| Crystal | Space group | Theory | Remark | Result | lab value |
|---|---|---|---|---|---|
| FeOF | Pnma | r²SCAN+U | - | largest site-resolved magnetic moment 3.85 μ_B; saturation magnetisation μ_0M_s 0.00 T; ferromagnetic stabilization energy relative to the lowest competing magnetic order -114.7 meV per magnetic atom | FeOF (tetragonal, P42/mnm): ordered moment = 4.8 μB (for Fe, neutron diffraction) |
| Th5OsTe4 | P4/m, no. 83 | r²SCAN+rVV10 | the magnetic order is undecided | largest site-resolved magnetic moment 0.33 μ_B; saturation magnetisation μ_0M_s 0.10 T; spin polarization ratio at the Fermi energy (absolute value) 10 % | - |
| Mn3Al3Si2N8 | P3m1, no. 156 | r2SCAN meta-GGA | - | largest site-resolved magnetic moment 3.60 μ_B; saturation magnetisation μ_0M_s 0.00 T; ferromagnetic stabilization energy relative to the lowest competing magnetic order -231 meV per magnetic atom | - |
| Dy4VMn3B16 | Pm, no. 6 | r2SCAN meta-GGA | 4f moments left out; the magnetic order is undecided | largest site-resolved magnetic moment 2.03 μ_B; saturation magnetisation μ_0M_s 0.00 T; spin polarization ratio at the Fermi energy (absolute value) 0.00 %; ferromagnetic stabilization energy relative to the lowest competing magnetic order -1 meV per magnetic atom | - |
| LaMnB4 | Cmmm | r2SCAN meta-GGA | - | largest site-resolved magnetic moment 2.68 μ_B; saturation magnetisation μ_0M_s 0.00 T; spin polarization ratio at the Fermi energy (absolute value) 0.00 %; ferromagnetic stabilization energy relative to the lowest competing magnetic order -56 meV per magnetic atom | - |
| W2O3 | R-3c, no. 167 | r²SCAN+U | - | largest site-resolved magnetic moment 1.60 μ_B; saturation magnetisation μ_0M_s 1.13 T | - |
| KFeOS | Cmcm, no. 63 | r2SCAN meta-GGA | - | largest site-resolved magnetic moment 3.32 μ_B; saturation magnetisation μ_0M_s 0.00 T; ferromagnetic stabilization energy relative to the lowest competing magnetic order -504 meV per magnetic atom | - |
| Ni6SbO8 | Fm-3m | r2SCAN meta-GGA | - | largest site-resolved magnetic moment 1.51 μ_B; saturation magnetisation μ_0M_s 0.00 T; spin polarization ratio at the Fermi energy (absolute value) 0.00 %; ferromagnetic stabilization energy relative to the lowest competing magnetic order -52 meV per magnetic atom | - |
| Mn5Ti3Ge2O20 | P2/m, no. 10 | r²SCAN+U | - | largest site-resolved magnetic moment 2.60 μ_B; saturation magnetisation μ_0M_s 0.00 T; ferromagnetic stabilization energy relative to the lowest competing magnetic order -6 meV per magnetic atom | - |
| Co8Pt | I4/mmm, no. 139 | r2SCAN meta-GGA | - | largest site-resolved magnetic moment 2.01 μ_B; saturation magnetisation μ_0M_s 1.75 T; spin polarization ratio at the Fermi energy (absolute value) 62 %; ferromagnetic stabilization energy relative to the lowest competing magnetic order 213 meV per magnetic atom | - |
| Gd2CuTiO6 | P21/m | r2SCAN meta-GGA | - | largest site-resolved magnetic moment 6.86 μ_B; saturation magnetisation μ_0M_s 0.00 T; ferromagnetic stabilization energy relative to the lowest competing magnetic order -22 meV per magnetic atom | - |
| CaTiO2 | P-6m2, no. 187 | r²SCAN+U | - | largest site-resolved magnetic moment 0.97 μ_B; saturation magnetisation μ_0M_s 0.00 T; ferromagnetic stabilization energy relative to the lowest competing magnetic order -111 meV per magnetic atom | - |
| Hf2TiNbN4 | I-4m2, no. 119 | r2SCAN meta-GGA | the magnetic order is undecided | largest site-resolved magnetic moment 0.29 μ_B; saturation magnetisation μ_0M_s 0.00 T; spin polarization ratio at the Fermi energy (absolute value) 0.00 %; ferromagnetic stabilization energy relative to the lowest competing magnetic order -2.1 meV per magnetic atom | - |
| K2CuV2O7 | P-421m, no. 113 | r²SCAN+rVV10 | - | largest site-resolved magnetic moment 0.65 μ_B; saturation magnetisation μ_0M_s 0.00 T; ferromagnetic stabilization energy relative to the lowest competing magnetic order -1 meV per magnetic atom | - |
| FeAsO4 | Cmmm, no. 65 | r²SCAN+U | - | largest site-resolved magnetic moment 3.97 μ_B; saturation magnetisation μ_0M_s 0.00 T; ferromagnetic stabilization energy relative to the lowest competing magnetic order -20 meV per magnetic atom | FeAsO4 (P21/c): ordered moment = 4.01 μB (for Fe, 4.2 K, time-of-flight neutron powder diffraction) |
| Mg2Fe3Si3N8 | C2, no. 5 | r2SCAN meta-GGA | the magnetic order is undecided | largest site-resolved magnetic moment 3.27 μ_B; saturation magnetisation μ_0M_s 0.27 T; spin polarization ratio at the Fermi energy (absolute value) 100 %; ferromagnetic stabilization energy relative to the lowest competing magnetic order -324 meV per magnetic atom | - |